* calcium magnesium silicide (Pnma), -0.75% biaxial strain in the (001) plane: HSE06 (remark: doubtful: the step to a band edge, which was taken from another method's bands, may not hold here) calculated band gap 0.24 eV; vs lab value: unstrained CaMgSi (Pnma): band gap 0.26 eV (photoemission)
* Cu$_{4}$Ag$_{2}$Ni (I4mm), at 8 GPa: vdW-DF-cx volume 12.3 Å³/atom
* scacchite (manganese dichloride) (R$\bar{3}$m): LDA (remark: not the ground state) volume 20.7 Å³/atom
* WGeSi (Cmmm), -1.2% biaxial strain in the (001) plane: SevenNet-l3i5 (machine-learned potential) energy relative to the unstrained cell 6.082 meV/atom, mean in-plane stress, positive in tension -5.786 GPa
* SnTiSSe$_{3}$, atomically thin sheet, +2% uniaxial strain along a shortest lattice vector: PBE (remark: without LO-TO splitting) highest zone-center phonon frequency 321 cm-1
* BaTiO3 (Amm2), -0.75% uniaxial strain along [001]: GW (G0W0 from PBEsol) calculated band gap 3.73 eV; vs lab value: unstrained BaTiO3 (P4mm): band gap 3.4 eV
* Rb5Cl4I (P4/mmm): HSE03 calculated smallest direct gap 4.654 eV
* In$_{3}$NPAs (Imm2): PBEsol (remark: without LO-TO splitting) highest zone-center phonon frequency 398 cm-1
* ordered W$_{0.5}$Mo$_{0.5}$N (Pmm2): LDA bulk modulus 409 GPa
* PbI2, sheet: PBE+D3(BJ) lowest optical phonon at the zone centre (negative if imaginary) 62.75 cm⁻¹
* molybdenum(IV) sulfide (R3m), on the lattice of MoSe2: LDA hole mass (harmonic mean over directions) 0.725 m_e; vs lab value: unstrained MoS2 (2H, P63/mmc): hole mass 0.8 m_e (in the basal plane, 20 K, ARPES)
* TaAlSn$_{2}$O$_{6}$ (P4/mmm): PBE calculated band gap 1.23 eV
* Hf2ZrO6 (I4/mmm), at 8 GPa: PBEsol (remark: doubtful) hole mass (harmonic mean over directions) 0.702 m_e
* silicon dioxide (P6$_{3}$22), at 2 GPa: PBE (remark: doubtful) lowest optical phonon at the zone centre (negative if imaginary) -33.97 cm⁻¹
* GeSn$_{2}$SSe$_{2}$ (P3m1): r2SCAN+rVV10 (remark: doubtful: the gap is so narrow that the bands may be inverted) mean electron effective mass 0.14 m_e
* Al$_{3}$PAsSb (P3m1): LDA formation energy -0.35 eV/atom
* Ta4NbVC2N4 (P3m1): PBEsol (remark: doubtful: it includes the strain energy of another functional's geometry) formation energy -0.96 eV/atom
* PtBi2 (P31m), -2% biaxial strain in the (0001) plane: PBE volume 26.7 Å³/atom; vs lab value: unstrained PtBi2 (Pa-3): volume 25.08 Å³/atom (diffraction)
* InSc$_{3}$YN$_{5}$ (Cm): PET-OMAD-S (machine-learned potential) volume 12.1 Å³/atom
* Ga2AlAs3 (I-4m2), +1% biaxial strain in the (001) plane: HSE06@PBE calculated band gap 1.16 eV
* AlB5P6 (P-62m), at 6 GPa: PBE (remark: doubtful) density of states within about 0.4 eV of the Fermi level 0.117 states/eV per atom
* ordered Hf$_{0.5}$Zr$_{0.5}$Ta$_{0.5}$Nb$_{0.5}$O$_{4}$ (Cmm2), +3% uniaxial strain along [100]: PET-OMat-S (machine-learned potential) energy relative to the unstrained cell 11.36 meV/atom, uniaxial stress, positive in tension 9.306 GPa
* cubic perovskite potassium niobium oxide, -2.4% uniaxial strain along [111]: rev-vdW-DF2 volume 12.9 Å³/atom; vs lab value: unstrained KNbO3 (P4mm): volume 12.98 Å³/atom (diffraction)
* TiSiC$_{2}$ (P6$_{3}$mc): PET-MAD-S 1.6 (machine-learned potential) elastic constant C44 79.46 GPa